GGA-PBE predicts that Na3SI (space group Pm-3m) has a theoretical density of 2.508 g/cm^3, a mean nearest-neighbour distance of 2.883 Å, a lattice parameter a of 5.324 Å and an average distance from the Na site to its 2 nearest neighbors of 2.662 Å.
GGA-PBEsol gives PdAuSn6Bi2 intermetallic (space group C2) a theoretical density of 9.429 g/cm^3, a mean nearest-neighbour distance of 2.819 Å, a lattice parameter a of 6.551 Å, a b lattice parameter of 11.83 Å, a lattice constant c of 6.517 Å and a β angle of the conventional unit cell of 90.11 degrees.
r2SCAN meta-GGA predicts that ordered AgTa0.5Nb0.5O3 (space group C2) has a theoretical density of 6.114 g/cm^3, a mean nearest-neighbour distance of 1.990 Å, a lattice parameter a of 5.424 Å, a b lattice parameter of 9.319 Å, a lattice constant c of 6.461 Å and a β angle of the conventional unit cell of 103.1 degrees.
GGA-PBE gives InSb (indium antimonide) (space group Immm) a theoretical density of 6.966 g/cm^3, a mean nearest-neighbour distance of 3.065 Å, a lattice parameter a of 3.266 Å, a b lattice parameter of 5.635 Å, a lattice constant c of 6.129 Å and a d_min(In–any atom) of 3.065 Å. In experiments on it, a = 3.18 Å (synchrotron X-ray diffraction, on the paper's own axes). In experiments on InSb (F-43m), the density is 5.775 g/cm³ (298 K).
rev-vdW-DF2 predicts that GeNbCSn (space group R3m) has a theoretical density of 6.302 g/cm^3, a mean nearest-neighbour distance of 2.276 Å, a lattice parameter a of 3.251 Å, a lattice constant c of 25.59 Å and an average distance from the Nb site to its 3 nearest neighbors of 2.055 Å.
GGA-PBEsol gives PdMnSi (palladium manganese silicide) (space group P-62m) a theoretical density of 7.927 g/cm^3, a mean nearest-neighbour distance of 2.399 Å, a lattice parameter a of 6.189 Å, a lattice constant c of 3.589 Å and an average distance from the Pd site to its 11 nearest neighbors of 2.706 Å.
GGA-PBEsol gives Li3Co2ZnO6 (lithium cobalt zinc oxide) (space group C2/m) a theoretical density of 4.997 g/cm^3, a mean nearest-neighbour distance of 1.928 Å, a lattice parameter a of 12.51 Å, a b lattice parameter of 2.845 Å, a lattice constant c of 5.746 Å and a β angle of the conventional unit cell of 102.8 degrees.
GGA-PBEsol predicts that cubic perovskite FeBaO3 (+1% biaxial strain in the (001) plane) has a theoretical density of 6.720 g/cm^3, a mean nearest-neighbour distance of 2.109 Å, a shortest Fe–neighbor distance in the first coordination shell of 1.930 Å, a longest center-to-vertex distance in the Fe coordination polyhedron of 1.965 Å and an out-of-plane strain ε⊥ for the (001) orientation of -0.793 %. In the lab, unstrained FeBaO3 (perovskite type) shows a density of 6.303 g/cm³ (X-ray cell volume).
GGA-PBE predicts that Al2YLuO6 (space group Pm) has a theoretical density of 5.857 g/cm^3, a mean nearest-neighbour distance of 1.938 Å, a lattice parameter a of 5.903 Å, a b lattice parameter of 3.403 Å, a lattice constant c of 6.165 Å and a β angle of the conventional unit cell of 108.6 degrees.
GGA-PBE gives ZrTa3Si4 (zirconium tantalum silicide) (space group Pmm2) a theoretical density of 9.318 g/cm^3, a mean nearest-neighbour distance of 2.662 Å, a lattice parameter a of 3.443 Å, a b lattice parameter of 7.895 Å, a lattice constant c of 4.894 Å and an average distance from the Ta site to the atoms in its nearest-neighbour shell of 2.882 Å.
GGA-PBEsol predicts that CrPO5 (space group P4/n) has a theoretical density of 3.209 g/cm^3, a mean nearest-neighbour distance of 1.543 Å, a lattice parameter a of 5.844 Å, a lattice constant c of 4.938 Å and an average distance from the Cr site to the atoms in its nearest-neighbour shell of 1.551 Å.
PBE+D3(BJ) predicts that PtW2S4Se2 (space group Cm) has a theoretical density of 8.132 g/cm^3, a mean nearest-neighbour distance of 2.406 Å, a lattice parameter a of 12.29 Å, a b lattice parameter of 3.335 Å, a lattice constant c of 10.27 Å and a β angle of the conventional unit cell of 124.5 degrees.
GGA-PBE predicts that CrZr2N3 (chromium zirconium nitride) (space group I4/mmm) has a theoretical density of 6.722 g/cm^3, a mean nearest-neighbour distance of 2.135 Å, a lattice parameter a of 3.199 Å, a lattice constant c of 13.35 Å and an average distance from the Cr site to its 6 nearest neighbors of 2.231 Å.
GGA-PBE predicts that Pb2ZrHfO6 (space group R3m) has a theoretical density of 8.697 g/cm^3, a mean nearest-neighbour distance of 2.127 Å, a lattice parameter a of 5.914 Å, a lattice constant c of 14.75 Å and a d_min(Pb–any atom) of 2.449 Å.
GGA-PBE predicts that InN (space group F-43m) has a theoretical density of 6.689 g/cm^3, a mean nearest-neighbour distance of 2.182 Å, a lattice parameter a of 5.039 Å and a d_min(In–any atom) of 2.182 Å. In the lab, it shows a density of 6.97 g/cm³ (cubic, X-ray) and a = 4.98 Å (3C, 298 K).
r2SCAN meta-GGA gives BiAlPAs (space group P3m1) a theoretical density of 5.129 g/cm^3, a mean nearest-neighbour distance of 2.547 Å, a lattice parameter a of 3.997 Å, a lattice constant c of 24.00 Å and an average distance from the Bi site to its 4 nearest neighbors of 2.881 Å.
rev-vdW-DF2 predicts that SnReSe4 (tin rhenium selenide) (space group P2/m) has a theoretical density of 7.400 g/cm^3, a mean nearest-neighbour distance of 2.556 Å, a lattice parameter a of 5.572 Å, a b lattice parameter of 3.629 Å, a lattice constant c of 6.899 Å and a β angle of the conventional unit cell of 92.92 degrees.
PBE+D3(BJ) predicts that Sn2S3Se (space group Pm) has a theoretical density of 4.921 g/cm^3 and a mean nearest-neighbour distance of 2.604 Å.
GGA-PBE predicts that BaS (barium sulfide) (space group F-43m) has a theoretical density of 3.204 g/cm^3, a mean nearest-neighbour distance of 3.055 Å, a lattice parameter a of 7.055 Å and a d_min(Ba–any atom) of 3.055 Å. Experiment gives BaS (Fm-3m) a density of 4.25 g/cm³ (given as specific gravity).
GGA-PBE gives cubic SnSrO3 (space group Pm-3m) (+1% uniaxial strain along [001]) a theoretical density of 6.040 g/cm^3, a mean nearest-neighbour distance of 2.227 Å, a shortest Sn–neighbor distance in the first coordination shell of 2.052 Å, a longest center-to-vertex distance in the Sn coordination polyhedron of 2.076 Å and a strain averaged over the two transverse directions of -0.210 %. Experimentally, unstrained SnSrO3 (orthorhombic, Pnma) has a density of 6.56 g/cm³ (powder, X-ray density).
GGA-PBE predicts that M'-YTaO4 (space group P2/c) has a theoretical density of 7.347 g/cm^3, a mean nearest-neighbour distance of 1.987 Å, a lattice parameter a of 5.145 Å, a b lattice parameter of 5.536 Å, a lattice constant c of 5.333 Å and a β angle of the conventional unit cell of 96.45 degrees. In experiments on YTaO4 (P2/c), a = 5.109, c = 5.296 Å (powder, synchrotron X-ray diffraction, on the paper's own axes). In experiments on YTaO4 (M' monoclinic, P2/c), the density is 7.55 g/cm³ (lightly doped phosphor).
PBE+D3(BJ) gives NbS2 (niobium sulfide) (space group P-3m1) a theoretical density of 4.783 g/cm^3, a mean nearest-neighbour distance of 2.467 Å, a lattice parameter a of 3.317 Å, a lattice constant c of 5.720 Å and an average distance from the Nb site to its 6 nearest neighbors of 2.467 Å. In the lab, NbS2 (P-3m1) shows a = 3.42, c = 5.938 Å (film, 293 K, synchrotron powder XRD). In the lab, NbS2 (rhombohedral, R3m) shows a density of 4.4 g/cm³ (298 K).
GGA-PBE predicts that Zr3SiO8 (space group C2/m) has a theoretical density of 5.084 g/cm^3, a mean nearest-neighbour distance of 1.934 Å, a lattice parameter a of 9.320 Å, a b lattice parameter of 6.297 Å, a lattice constant c of 4.783 Å and a β angle of the conventional unit cell of 90.32 degrees.
GGA-PBEsol gives NaBH4 (space group Cmcm) a theoretical density of 1.091 g/cm^3, a mean nearest-neighbour distance of 1.398 Å, a lattice parameter a of 6.180 Å, a b lattice parameter of 5.798 Å, a lattice constant c of 6.429 Å and an average distance from the H site to the atoms in its nearest-neighbour shell of 1.228 Å. Measurements on NaBH4 (Fm-3m) find a density of 1.08 g/cm³.